[PET-MAD-S 1.6+D3(BJ) (machine-learned potential)] At2Zn (P-3m1) (remark: without LO-TO splitting): highest Γ-point phonon frequency = 146 cm-1
[HSE06] Ga2Al3N5 (I4/mmm): calculated electronic band gap = 3.39 eV [experimental value: Ga2Al3N5 (alloy, P63mc): band gap = 5.0 eV (film, 10 K, band-edge photoluminescence peak)]
[LDA] HgMnSeTe (P3m1) (remark: not the ground state): electronic DOS in a window of about ±0.4 eV centered on the Fermi energy = 0.419 states/eV per atom, spin polarisation of the electronic states near the Fermi level = -64.30 %, max. atomic spin moment m_s = 4.243 μB
[r2SCAN+rVV10] MoIr4Al5 (P4/mmm): electronic DOS in a window of about ±0.2 eV centered on the Fermi energy = 0.409 states/eV per atom
[MACE-MPA-0 (machine-learned potential)] Mg3ZnNi2In3 intermetallic (P-62m): Voigt–Reuss–Hill shear modulus = 25.48 GPa, E_VRH = 67.46 GPa, stiffness matrix element C11 = 105.6 GPa, stiffness matrix element C12 = 43.27 GPa, stiffness matrix element C13 = 52.82 GPa, stiffness matrix element C33 = 72.01 GPa
[LDA] Cd2PbSSe2 (Cm) (remark: doubtful: it includes the strain energy of another functional's geometry): mixing enthalpy with respect to Imm2 PbCd2S3 and Imm2 PbCd2Se3 = -0.807 meV/atom
[LDA] L12 Rh3V: enthalpy of formation = -0.40 eV atom⁻¹
[PBEsol] Cr2Ru3Ir3 intermetallic (Fmmm): magnetic moment = 0.16 μB/atom